DFT results

Calculations on BaCuScTeSe2 (space group Cmcm) with r2SCAN+rVV10 yield an atomic volume of 26.1 Å3/atom. With r²SCAN, we obtain for Mg4Pd2Ag (space group R-3m) an atomic volume of 18.2 Å3/atom. Calculations on Sc2Mg3Au2Zn (space group P-4m2) with r²SCAN yield an atomic volume of 18.6 Å3/atom. With r2SCAN+U, we obtain for SrCaCuO3 (space group C2/m) an atomic volume of 13.4 Å3/atom. With r²SCAN, we obtain for Pd9AuSn2 (space group P4/mmm) an atomic volume of 15.9 Å3/atom. Calculations on CsAlH5As3O12 (space group Cc) with r²SCAN yield an atomic volume of 11.8 Å3/atom. Experimentally, it has a volume of 11.69 Å³/atom (293 K, diffraction). With r²SCAN, we obtain for TaPd5Ag2 (space group I4/mmm) an atomic volume of 15.7 Å3/atom. Calculations on Ca2Pd6SiB (space group R-3m) with r²SCAN yield an atomic volume of 17.2 Å3/atom. With r²SCAN, we obtain for Ti6NiTe2 (space group P-62m) an atomic volume of 17.4 Å3/atom. With r²SCAN, we obtain for Sr3GaTi2O9 (space group P-3m1) an atomic volume of 11.9 Å3/atom. With r²SCAN, we obtain for V4O5(AsO4)2 (space group P1) an atomic volume of 11.0 Å3/atom. With r²SCAN, we obtain for Sc2ZrIr9 (space group P4/mmm) an atomic volume of 15.2 Å3/atom. With r2SCAN+U+rVV10, we obtain for InTiVI6 (space group C2) an atomic volume of 37.7 Å3/atom. Calculations on Mo4Rh3Pt2 (space group C2/m) with r²SCAN yield an atomic volume of 14.7 Å3/atom. Calculations on Ca5Sb4 (space group Cmce) with r2SCAN+rVV10 yield an atomic volume of 30.2 Å3/atom. With r2SCAN+rVV10, we obtain for C7H3NO4Pb (space group P21/c) an atomic volume of 11.3 Å3/atom. Calculations on Rh3Se4 (space group C2/m) with r²SCAN yield an atomic volume of 18.6 Å3/atom. With r²SCAN, we obtain for Ni5PtAl6 (space group Cmmm) an atomic volume of 12.2 Å3/atom. With r2SCAN+U+rVV10, we obtain for cubic double perovskite Cs2AgFeBr6 an atomic volume of 30.8 Å3/atom. With r²SCAN, we obtain for Sr2Au2Sn (space group C2/c) an atomic volume of 27.2 Å3/atom. With r2SCAN+rVV10, we obtain for mercury(II) cyanamide (space group P21/c) an atomic volume of 15.0 Å3/atom. In the lab, HgCN2 (P21/c) shows a volume of 15.25 Å³/atom (diffraction). With r²SCAN, we obtain for MgNi10P3 (space group Fm-3m) an atomic volume of 11.8 Å3/atom. Calculations on C12H12DyNaO12 (space group C2221) with r2SCAN+rVV10 yield an atomic volume of 10.0 Å3/atom. Calculations on MgAu2In (space group P2/m) with r²SCAN yield an atomic volume of 18.8 Å3/atom. Calculations on Na3NpBr6 (space group P21/c) with r2SCAN+U yield an atomic volume of 30.9 Å3/atom. Calculations on Sc6RuTe2 (space group P-62m) with r²SCAN yield an atomic volume of 22.1 Å3/atom. Calculations on InGa2Bi2 (space group P4/mbm) with r2SCAN+rVV10 yield an atomic volume of 25.5 Å3/atom. With r²SCAN, we obtain for BaLu2PdO5 (space group P4/mbm) an atomic volume of 13.3 Å3/atom. With r2SCAN+U, we obtain for Fe6O7F5 (space group P1) an atomic volume of 10.8 Å3/atom. With r2SCAN+rVV10, we obtain for Fr2PdSe2 (space group Immm) an atomic volume of 33.1 Å3/atom. With r2SCAN+rVV10, we obtain for Cs3Rb2KI6 (space group C2/m) an atomic volume of 51.4 Å3/atom. With r²SCAN, we obtain for U2N2S (space group P-3m1) an atomic volume of 17.0 Å3/atom.